DFT results

| Formula | Symmetry | System | Method | Remark | Result | measured |
|---|---|---|---|---|---|---|
| tetragonal Mg₄Pt₂Y | P4₂/mnm | (001) facet, 11.1 Å film | r2SCAN | - | work function 3.84 eV | - |
| orthorhombic N₈Se₃TeZr₈ | Imm2 | - | PBEsol | - | electronic DOS in a window of about ±0.4 eV centered on the Fermi energy 0.048 states/eV per atom; ΔE_mix vs. P63/mmc Zr₂N₂Se and P63/mmc Zr₂N₂Te 9.444 meV atom⁻¹ | - |
| MgCd3Zn2Te3Se3 | Cm | - | r2SCAN | - | electron effective mass 0.12 m_0 | - |
| tetragonal LaPt₂TiZn | I4̄m2 | (100) facet, 8.1 Å film | r2SCAN | - | work function 3.61 eV | - |
| tetragonal HNRa | I4mm | neutral V_N, 24-atom cell | HSE06 | - | calculated largest energy gap near the Fermi level 2.026 eV; calculated HOMO-LUMO energy gap ΔE_HL 0.000 eV | - |
| tetragonal AuHfPd₂ | P4/mmm | (110) facet, 4.8 Å film | MACE-MPA-0 (machine-learned potential) | - | specific surface energy 1.10 J/m^2 | - |
| rhombohedral Cd₃Mg₂S₃Te₂ | R3m | (112̄0) facet, 8.5 Å film | r2SCAN | - | electron affinity 3.74 eV | - |
| cubic Ag₇Rh | Fm3̄m | - | TASK | - | electronic DOS in a window of about ±0.4 eV centered on the Fermi energy 0.370 states/eV per atom | - |
| trigonal CoHf₆P₂ | P31m | Zr_Hf (11-fold site), 1 in 36 | r2SCAN | - | unit-cell parameter a 7.302 Å; unit cell dimension c 3.479 Å; mean distance between the dopant and its 11 nearest neighbours 2.999 Å; change in average atomic volume 0.130 % | - |
| trigonal F₆K₂Pd | P3̄m1 | Ni_Pd, 1 in 6 | r2SCAN | - | substitution energy E_sub -1.29 eV | - |
| rhombohedral Cu₂Ni₃ | R3̄m | (101̄1) facet, 8.5 Å film | r2SCAN | - | total magnetic moment per atom 0.43 μB per atom | - |
| tetragonal Ag₂HfTi | P4mm | (110) facet, 9.4 Å film | HSE06 | - | work function 4.39 eV | - |
| monoclinic Si | C2/m | - | PBEsol | - | V/N 21.5 Å3/atom | Si (Fd-3m): volume 20.02 Å³/atom (298 K, diffraction) |
| trigonal Cd₃Mg₃S₄Te₂ | P3m1 | Se_Te (next to 1 Cd and 3 Mg), 1 in 8 | TPSS | - | calculated largest energy gap near the Fermi level 0.235 eV; calculated HOMO-LUMO energy gap ΔE_HL 0.235 eV | - |
| tetragonal CaO₄S | I4₁/a | In_Ca, 1 in 8 | PBEsol | doubtful: the moment doesn't fit the electron count, so bands are partly filled on this k-mesh | total spin moment m_s of the cell 0.778 Bohr magnetons; largest on-site spin moment 0.292 Bohr magnetons | - |
| YGa3 | Pm-3m | (111) surface, 7.3 Å film | WC | doubtful: it includes the strain energy of another functional's geometry | specific surface energy 1.09 J/m^2 | - |
| triclinic GeSi₁₁Sn₂ | P1 | In_Sn (next to 2 Si and 2 Sn), 1 in 4 | HSE06 | doubtful: it includes the strain energy of another functional's geometry | substitution energy E_sub -0.14 eV | - |
| As3Se4 | R-3m | sheet, 2 layers | HSE06+D3(BJ) | - | work function 4.41 eV | - |
| tetragonal InTe | I4/mcm | - | r2SCAN | - | unit-cell parameter a 8.590 Å; unit cell dimension c 7.204 Å | a = 8.44, c = 7.13 Å (TlSe type) |
| hexagonal CuKTe | P6̄m2 | - | HISS | - | electron effective mass 0.19 m_0 | - |
| tetragonal AgInTe₂ | I4̄2d | - | rev-vdW-DF2 | - | calculated HOMO-LUMO energy gap ΔE_HL 0.029 eV | - |
| monoclinic MoSe₂Te₂W | Cm | free-standing 2D crystal, 3 layers | evGW0@PBEsol | - | calculated E_g 1.49 eV | - |
| orthorhombic FeNi₄Pt₃ | Immm | (010) facet, 3.7 Å film | LDA | doubtful: it includes the strain energy of another functional's geometry | specific surface energy 2.93 J/m^2 | - |
| monoclinic Al₂InSb₃ | Cc | (010) facet, 6.7 Å film | r2SCAN+D3(BJ) | - | calculated E_g 0.41 eV | - |